Computed values

Calculations on Co₄NiRu(010) surface (Amm2) (film thickness 7.5 Å) with MACE-MPA-0 (machine-learned potential) yield a surface energy of 2.52 J/m². Calculations on the (100) surface of LaScPt2Zn (I-4m2) (8.1 Å film) with HSEsol yield a work function of 3.42 eV. With r2SCAN meta-GGA, we obtain for a boron-for-carbon substitution (site 1 of 2) in CN₂Nb₂V (Pm) (1 of 4 replaced) a substitution energy of 1.46 eV. With DFT (PBEsol), we obtain for a cadmium-for-nickel substitution in ilmenite nickel titanate (R-3) (1 of 8 replaced) (remark: not the ground state) a net spin moment of the cell of 14 μB and a largest spin moment on one atom of 1.515 μB. With r2SCAN+D3(BJ), we obtain for C₃HfNbW(11-20) surface (P3m1) (film thickness 9.5 Å) a computed band gap of 0.00 eV. With r2SCAN+D3(BJ)-ATM, we obtain for the (100) surface of Be3ZnO4 (I-42m) (8.0 Å film) an electron affinity of 6.13 eV. With OFR2, we obtain for AgAl₉Cu₂Ti₃ (R3) (remark: doubtful: it includes the strain energy of another functional's geometry) an energy of mixing from TiCuAl3 and TiAgAl3 in the P3m1 structure of 3.660 meV/atom. With HSE06 hybrid DFT, we obtain for CdSe₆Sn₅(010) surface (C2/m) (film thickness 18.8 Å) an electron affinity of 4.21 eV. Calculations on Hf₃O₈Sn (P2) with MVS yield a computed widest gap near the Fermi level of 4.727 eV and a computed gap between filled and empty levels of 4.727 eV. Calculations on Mn₄P₂U(001) surface (P4₂/mnm) (film thickness 3.6 Å) with PBEsol+SOC (remark: doubtful) yield a surface energy of 2.69 J/m². Calculations on Cd₂Hg₄Mg₂Se₅Te₃ (I4mm) with LAK (remark: doubtful: it includes the strain energy of another functional's geometry) yield an energy of mixing from MgCdHg2Te4 and MgCdHg2Se4 in the P4mm structure of 45.85 meV/atom. Experimentally, undoped ZrS3 (P21/m) has a band gap of 2.0 eV (roughly, at an unstated temperature). Calculations on a lead-for-zirconium substitution in zirconium trisulfide (P2₁/m) (1 of 8 replaced) with DFT (PBEsol) yield a computed widest gap near the Fermi level of 0.650 eV and a computed gap between filled and empty levels of 0.000 eV.